First-principles data

Crystal & Symmetry & Case & Method & Remark & Result & lab value \\
\hline
monoclinic NbW3Se5Te3 & Cm, #8 & neutral Te vacancy defect (site 3 of 3), 24 atoms per supercell & rVV10 & doubtful: it relaxed to a cell whose proportions differ from the given one's by over 8% & density of electronic states g(E) within roughly 0.4 eV on either side of the Fermi level 0.408 states/eV per atom & - \\
monoclinic ordered In0.6Al0.2Ga0.2P0.2As0.8 & C2, #5 & - & HSE06 & - & atomic volume 25 Å³/atom & - \\
rhombohedral ordered In0.6Ga0.4P0.4Sb0.6(11-20) surface & R3m, #160 & t_film = 8.6 Å & LDA & - & valence band maximum below the vacuum level 4.9 eV & - \\
orthorhombic VIr2Al8 & Immm, #71 & Si on the Al site (next to 7 Al, 3 Ir and 1 V), site fraction 1/32 & r2SCAN & - & substitution energy 0.5 eV & - \\
CoCl3 & C2/m & - & PBEsol & - & calculated width of the largest electronic gap close to EF 0.863 eV; calculated energy gap between occupied and unoccupied states 0.863 eV & - \\
orthorhombic Sc4As3Te & Cmmm, #65 & I on the Te site, site fraction 1/4 & r2SCAN & - & substitution energy 0.9 eV & - \\
tetragonal Mg4Rh3Cu(100) surface & I4/mmm, #139 & t_film = 10.9 Å & PBEsol & - & density of electronic states g(E) within roughly 0.2 eV on either side of the Fermi level 0.391 states/eV per atom & - \\
Ni2HfGe2 & I4/mmm & - & HSE06 & doubtful: it includes the strain energy of another functional's geometry & formation energy per atom -0.5 eV/atom & - \\
tetragonal TaPd9Ga2 & P4/mmm, #123 & neutral Pd vacancy defect (site 4 of 4), 48 atoms per supercell & rev-vdW-DF2 & doubtful: the cells may differ in a second way, such as a distortion that only some of them made, so their differences needn't come from the stated change & density of electronic states g(E) within roughly 0.4 eV on either side of the Fermi level 0.425 states/eV per atom & - \\
Ba3Cu2O5 & - & thin (010)-oriented layer, ~8 Å thick, indexed on the ordered crystal's axes, outermost Ba replaced by Ca & HSE06 & - & magnetization M 0.1 μB per atom & - \\
ScMoC2 & - & thin (11-20)-oriented layer, ~8 Å thick, indexed on the ordered crystal's axes, outermost Sc replaced by Lu & HSE06 & - & magnetization M 0.1 μB per atom & - \\
hexagonal ordered YTe0.5Se0.5 & P63/mmc, #194 & I on the Se site, site fraction 1/8 & r2SCAN & - & density of electronic states g(E) within roughly 0.4 eV on either side of the Fermi level 0.405 states/eV per atom & - \\
orthorhombic Hf3SiN(110) surface & Cmcm, #63 & t_film = 12.9 Å & PBEsol & - & work function 3.7 eV & - \\
trigonal nickel monoaluminide(11-20) surface & P3m1, #156 & t_film = 6.8 Å & LDA & - & work function 4.4 eV & NiAl (CsCl structure (B2), Pm-3m): work function 4.81 eV ((110) face, photoemission low-energy cutoff) \\
CuIrCl6 & C2/m & neutral Ir vacancy, 32-atom cell, from the pure elements & r²SCAN+D3(BJ) & - & formation enthalpy 4.6 eV & - \\
tetragonal Ca2Au3InAl4 & P-4m2, #115 & neutral In interstitial, pure-element reservoirs, 30-atom supercell & HSE06 & doubtful: it includes the strain energy of another functional's geometry & formation enthalpy 1.4 eV & - \\
pyrochlore lutetium stannate & - & - & PBEsol & - & strong-absorption edge at α = 10 × 10⁴ cm⁻¹ 4.314 eV; reflectivity at 589 nm 14.29 %; refractive index at 589 nm 2.216; k (589 nm) 0.000; refractive index at 193 nm 2.855; k (193 nm) 1.087 & - \\
tetragonal Zr2NbIn(110) surface & P4/mmm, #123 & t_film = 9.9 Å & PBEsol & - & density of electronic states g(E) within roughly 0.2 eV on either side of the Fermi level 1.266 states/eV per atom & - \\
orthorhombic Ca2MgTe2S & Immm, #71 & - & SevenNet-0 (machine-learned potential) & - & formation energy per atom -1.5 eV/atom & - \\
monoclinic CuBSSe & Cc, #9 & Br on the S site, site fraction 1/10 & r2SCAN & - & cell parameter a 7.345 angstrom; lattice constant b 7.296 angstrom; lattice parameter c 5.943 angstrom; average distance from the impurity site to the 2 nearest atoms 2.274 angstrom; volume change per atom 2.075 % & - \\
tetragonal FeBi2(101) surface & I4/mcm, #140 & t_film = 6.5 Å & HSE06 & doubtful: it includes the strain energy of another functional's geometry & E_surf 0.3 J m⁻² & - \\
orthorhombic ScIrGa2(110) surface & Cmcm, #63 & t_film = 11.5 Å & r²SCAN+rVV10 & - & work function 3.6 eV & - \\
wadsleyite (Mg2SiO4) & Imma & Bi substituting for Mg (site 1 of 3), 1 in 8 & r2SCAN & - & cell parameter a 5.766 angstrom; lattice constant b 11.62 angstrom; lattice parameter c 8.954 angstrom; average distance from the impurity site to the 6 nearest atoms 2.412 angstrom; volume change per atom 11.14 % & - \\
rhombohedral LaScBi2O6 & R3, #146 & N on the O site (site 2 of 2), site fraction 1/24 & MACE-MPA-0 (machine-learned potential) & - & substitution energy 4.4 eV & - \\
pyrochlore calcium pyroantimonate & - & neutral O vacancy defect (next to 4 Ca), 44 atoms per supercell & r2SCAN & doubtful & calculated energy gap between occupied and unoccupied states 0.000 eV & - \\
monoclinic PtNiZn3(001) surface & C2/c, #15 & t_film = 6.4 Å & r2SCAN & - & density of electronic states g(E) within roughly 0.2 eV on either side of the Fermi level 0.458 states/eV per atom & - \\
tetragonal TiAl2 & I41/amd, #141 & - & TM & - & density of electronic states g(E) within roughly 0.4 eV on either side of the Fermi level 0.448 states/eV per atom & - \\
tetragonal BeCu2Br4(100) surface & I-42m, #121 & t_film = 11.2 Å & sX-LDA & - & valence band maximum below the vacuum level 7.7 eV & - \\
trigonal ordered In0.5Ga0.5Te & P3m1, #156 & atomically thin sheet, 1 layer thick & HSE06+D3 & - & ⟨dNN⟩ 2.690 angstrom; out-of-plane distance between the outermost atoms 5.270 angstrom; cell parameter a 4.189 angstrom & - \\
rhombohedral HgZn2S2Se(11-20) surface & R3m, #160 & t_film = 3.9 Å & HSE06 & - & conduction band minimum below the vacuum level 3.4 eV & - \\
IrGa2 & P-62m & - & PBEsol & without LO-TO splitting & ω_max(Γ) 258 1/cm & - \\
tetragonal Pt2ZnGa2(100) surface & P4/mbm, #127 & t_film = 13.9 Å & r²SCAN+SOC & - & density of electronic states g(E) within roughly 0.2 eV on either side of the Fermi level 0.363 states/eV per atom & - \\